DFT results

[HSE06] Sr2SnSe3 (P-3m1): calculated least direct gap = 1.92 eV, calculated band gap with spin-orbit coupling = 1.86 eV, calculated least direct gap with spin-orbit coupling = 1.86 eV
[r2SCAN+U+rVV10] CsTl2TiBr6 (C2/m): calculated least direct gap = 1.86 eV, calculated band gap with spin-orbit coupling = 1.78 eV
[HSE06] Cs2Ba2(CO3)3 (I213): calculated least direct gap = 6.29 eV, calculated band gap with spin-orbit coupling = 6.25 eV
[HSE06] Cl10Cs3ORe2 (I4/mmm): calculated least direct gap = 1.30 eV
[HSE06] AgCoF5 (C2/c): calculated least direct gap = 2.91 eV
[HSE06] CsS3SmSn (P21/m) (remark: 4f levels left out): calculated least direct gap = 1.83 eV, calculated band gap with spin-orbit coupling = 1.74 eV, calculated least direct gap with spin-orbit coupling = 1.81 eV
[HSE06] Ag2SeO3 (P21/c): calculated least direct gap = 3.43 eV, calculated band gap with spin-orbit coupling = 3.33 eV; vs expt.: band gap = 3.72 eV (powder, diffuse reflectance)
[HSE06] Be4(P2S6)3 (C2/m): calculated least direct gap = 2.79 eV, calculated band gap with spin-orbit coupling = 2.75 eV
[HSE06] CuFeRh4Se8 (F-43m): calculated least direct gap = 1.05 eV
[HSE06] europium chlorapatite (ClEu5O12P3): calculated least direct gap = 2.97 eV
[HSE06] BiMnWO6 (Cc): calculated least direct gap = 2.72 eV, calculated band gap with spin-orbit coupling = 2.57 eV
[HSE06] CaHK3O8P2 (C2/m): calculated least direct gap = 6.91 eV, calculated band gap with spin-orbit coupling = 6.91 eV
[HSE06] Cl6CuK2V (C2): calculated least direct gap = 2.01 eV
[r2SCAN+rVV10] C11H8Br2 (P21): calculated least direct gap = 2.59 eV
[HSE06] MgNiO6Y2 (R-3): calculated least direct gap = 3.46 eV, calculated band gap with spin-orbit coupling = 2.91 eV
[HSE06] Cs3GaSe3 (P21/c): calculated least direct gap = 3.35 eV, calculated band gap with spin-orbit coupling = 3.23 eV